Formula & Space group & Method & Volume [Å³ per atom] & experimental value \\
\hline
tetragonal LiBr & P4₂/mnm, No. 136 & BLYP & 28 & LiBr (Fm-3m): volume = 20.81 Å³/atom (diffraction) \\